DFT results

When hydrophilite (calcium chloride) is calculated with PET-OMAD-S (machine-learned potential), the volume is 27.7 Å³ per atom. When it is measured, the volume is 28.09 Å³/atom (diffraction).
We ran DFT-PBEsol on anhydrite II (calcium sulfate) and found that its volume is 12.6 Å³ per atom. Experiment gives it a volume of 12.72 Å³/atom (diffraction).
We ran DFT-r2SCAN on double perovskite FeCrLa2O6 in R-3 (+3% strain applied along the [1-100] axis) and found that its largest spin moment on one atom is 4.016 μB.
We ran optB88-vdW on TlAgLu2 in Fm-3m (at 3 GPa) and found that its density of states within about 0.2 eV of the Fermi level is 0.737 states/eV per atom and its mean Fermi velocity is 2.724 10⁵ m/s.
When In3P2Sb in C222 is calculated with PET-MAD-S 1.6 (machine-learned potential), the volume is 28.5 Å³ per atom.
When Sn2ZrPb3O9 in P4mm is calculated with DFT-PBEsol, the density is 8.684 g/cm³, the mean distance to the nearest neighbour is 2.138 Å, the lattice constant a is 4.104 Å and the lattice constant c is 12.42 Å.
We ran PET-OMAD-S (machine-learned potential) on ScLa2Ca in P-3m1 (remark: without LO-TO splitting) and found that its highest zone-center phonon is 150 cm⁻¹.
When CuPt-ordered Ga2PAs in R3m is calculated with PET-OMat-S (machine-learned potential), the lowest optical phonon at the zone centre (negative if imaginary) is 65.39 cm⁻¹.
When NaLi2F3 in Immm is calculated with DFT-PBE, the volume is 10.2 Å³ per atom.
When argutite (germania) ([100], [001] shear strain component = +6.75%) is calculated with PBE0@PBE, the theoretical smallest direct gap is 4.146 eV. Experimentally, unstrained GeO2 (rutile, P42/mnm) has an optical gap of 5.35 eV (direct-allowed transition).
We ran RPBE on Ca2CuFeO4 in P4/mmm (+3.6% biaxial strain in the (001) plane) and found that its magnetic moment is 0.45 μB per atom.
When a sheet of CuI (+3% uniaxial strain in its plane, at right angles to a shortest lattice vector, other dimensions held) is calculated with PBEsol+D3(BJ), the electron affinity is 2.58 eV.
When scheelite-type potassium perruthenate is calculated with DFT-HSE06, the magnetic moment is 0.17 μB per atom.
When MgSnSiGeN4 in Cm ((001) in-plane biaxial strain of -1%) is calculated with HSE06@PBE, the theoretical band gap is 1.66 eV.
When Al3P2As in Imm2 (same cell size and shape as Ga3P2As) is calculated with DFT-PBEsol, the theoretical band gap is 1.30 eV.
We ran rev-vdW-DF2 on PbGe7 in Amm2 (remark: doubtful) and found that its shear modulus (Hill average) is 31.64 GPa, its Young's modulus (Hill average) is 78.92 GPa, its Poisson's ratio (Hill average) is 0.247, its longitudinal speed of sound in a polycrystal is 4.079 km/s, its transverse speed of sound in a polycrystal is 2.364 km/s and its elastic Debye temperature is 262.9 K.
We ran MACE-MPA-0 (machine-learned potential) on Li2TiWO6 in P4/m and found that its volume is 11.0 Å³ per atom.
We ran DFT-r2SCAN on Ba2VOF6 in Cc and found that its magnetic moment is 0.10 μB per atom.
When Ba2LiNaP2 in P-62m is calculated with HSE06@PBE, the theoretical smallest direct gap is 1.587 eV.
We ran DFT-PBE on InGaAsBi in Pmm2 ((100) in-plane biaxial strain of -2.4%) (remark: doubtful) and found that its density of states within about 0.2 eV of the Fermi level is 0.081 states/eV per atom.
When MgPbSe2 in R-3m (at 1 GPa) is calculated with DFT-r2SCAN, the volume is 24.5 Å³ per atom.
When TaAl in P3m1 (same cell size and shape as AlW) is calculated with DFT-PBE, the theoretical band gap is 0.00 eV. Experiment gives unstrained TaAl (phase not stated) a band gap of 0 eV (metallic, no gap).
When B33 ZrNi in Cmcm (-2.4% biaxial strain in the (001) plane) is calculated with DFT-r2SCAN, the density of states within about 0.2 eV of the Fermi level is 0.572 states/eV per atom, the mean Fermi velocity is 3.319 10⁵ m/s, the energy relative to the unstrained cell is 10.93 meV/atom and the mean in-plane stress, positive in tension is -4.222 GPa.
When Zr2CrFe3 in Amm2 is calculated with DFT-PBE, the magnetic moment is 0.68 μB per atom.
When MoW2HfN4 in P-3m1 ((11-20) in-plane biaxial strain of +1.2%) is calculated with PET-MAD-S 1.6 (machine-learned potential), the volume is 10.6 Å³ per atom.
When a sheet of indium monosulfide (uniaxial strain ε_yy = +1.5%, y in-plane and ⊥ shortest lattice vector) is calculated with HSE06@PBE, the theoretical band gap is 2.30 eV.
We ran DFT-PBEsol on Ti4CN3 in Pm-3m (-0.5% strain applied along the [110] axis) and found that its density of states within about 0.2 eV of the Fermi level is 0.360 states/eV per atom, its energy relative to the unstrained cell is 0.372 meV/atom and its uniaxial stress, positive in tension is -2.433 GPa.
We ran DFT-PBE on IrRu2HfO8 in C2/m and found that its volume is 11.3 Å³ per atom.
We ran DFT-PBE on Na2TaNbO6 in P4/m and found that its electron effective mass is 0.43 electron masses.
We ran DFT-PBEsol on ZnMnTe2 in P-6m2 and found that its volume is 28.0 Å³ per atom.
We ran DFT-PBE on Zr3Ta2Nb2N7 in R3m and found that its density of states within about 0.4 eV of the Fermi level is 0.398 states/eV per atom.
We ran SevenNet-0 (machine-learned potential) on Zr2CO in R-3m and found that its volume is 12.7 Å³ per atom.